Measurements on MnTe (NiAs type, P63/mmc) find an ordered moment of 5 μB (for Mn). With DFT-HSE06, we obtain for manganese telluride (MnTe) (I4̄m2, no. 119) a largest single-site spin moment (m_max) of 4.395 μ_B.
Calculations on Ge₂NiO₆Zn (C2/c, no. 15) with DFT-r2SCAN yield a largest single-site spin moment (m_max) of 1.700 μ_B.
Calculations on F₈LiMn₂Sr (I422, no. 97) with PBE+U yield a largest single-site spin moment (m_max) of 4.320 μ_B.
Calculations on CuMn3O2F6 (P21/c) with PBE+U yield a largest single-site spin moment (m_max) of 4.430 μ_B.
Calculations on Cr₂InO₈Sr₃ (Pmm2, no. 25) with PBE+U yield a largest single-site spin moment (m_max) of 2.540 μ_B.
With DFT-r2SCAN, we obtain for LaO₇RbV₂ (P4/mmm, no. 123) a largest single-site spin moment (m_max) of 0.000 μ_B.
Calculations on a 2D form of F₁₂MnSb₂ (+0.75% in-plane uniaxial strain perpendicular to the shortest lattice vector) with DFT-r2SCAN yield a largest single-site spin moment (m_max) of 4.258 μ_B, a strain energy of 0.087 meV/atom and a σ2D (uniaxial, tensile positive) of 0.228 N/m.
In experiments on LaFeO3 (Pnma), the ordered moment is 4 μB (for Fe, 290 K, neutron powder diffraction). With HSEsol, we obtain for cubic lanthanum ferrite a largest single-site spin moment (m_max) of 4.249 μ_B.
Measurements on FeTaO4 (P42/mnm) find an ordered moment of 2.96 μB (for Fe, 77 K). Calculations on iron(III) tantalate (FeTaO₄) (I4₁md, no. 109) with PBE+U yield a largest single-site spin moment (m_max) of 4.300 μ_B.
Calculations on F₈Li₂MnTi (I4̄, no. 82) with PBE+U yield a largest single-site spin moment (m_max) of 4.680 μ_B.
Calculations on Co₆Ga₂GeMn₃ (P3̄m1, no. 164) (-4.5% strain along [112̄0], no Poisson relaxation) with DFT-PBE yield a largest single-site spin moment (m_max) of 2.778 μ_B and a uniaxial stress (+ tensile, − compressive) of -18.48 GPa.
Calculations on FeMgO₄Si (Pnma, no. 62) with PBE+U yield a largest single-site spin moment (m_max) of 3.750 μ_B.
With DFT-PBEsol, we obtain for F₂GeO₄V₂ (Pnma, no. 62) ((100) biaxial strain, ε = +2%) a largest single-site spin moment (m_max) of 1.459 μ_B, a strain energy of 3.843 meV/atom and an average in-plane stress (tensile positive) of 2.705 GPa.
With DFT-PBE, we obtain for Mn₂₄Sc₄Ti (I4̄3m, no. 217) a largest single-site spin moment (m_max) of 0.880 μ_B.
Calculations on FeInMnO₄ (Imma, no. 74) with PBE+U yield a largest single-site spin moment (m_max) of 4.550 μ_B.
Calculations on CoCsF₄Li (P2₁/c, no. 14) with PBE+U yield a largest single-site spin moment (m_max) of 2.750 μ_B.
With HSEsol, we obtain for CuGdO₄Sr (I4mm, no. 107) a largest single-site spin moment (m_max) of 6.847 μ_B.
With DFT-PBE, we obtain for BCrIr₃Y (P6/mmm, no. 191) a largest single-site spin moment (m_max) of 2.070 μ_B.
Calculations on N₅V₃Zr₂ (R3̄m, no. 166) with DFT-PBE (remark: doubtful) yield a largest single-site spin moment (m_max) of 0.532 μ_B.
Calculations on B₆Co₂La₃Rh₆ (Fmmm, no. 69) with DFT-PBE yield a largest single-site spin moment (m_max) of 0.000 μ_B.
Calculations on CoF₁₁LiTi₂ (C2/m, no. 12) with DFT-r2SCAN yield a largest single-site spin moment (m_max) of 2.790 μ_B.
With DFT-HSE06, we obtain for S₄SnV (C2/m, no. 12) a largest single-site spin moment (m_max) of 1.187 μ_B.
With DFT-r2SCAN, we obtain for AgCoSiO4 (C2221) a largest single-site spin moment (m_max) of 3.000 μ_B.
Measurements on unstrained MnS (α, Fm-3m) find an ordered moment of 5 μB (for Mn, low temperature, neutron diffraction). With HSE03, we obtain for manganese sulfide (MnS) (P6₃/mmc, no. 194) (-2.4% strain along [112̄0], no Poisson relaxation) a largest single-site spin moment (m_max) of 4.246 μ_B.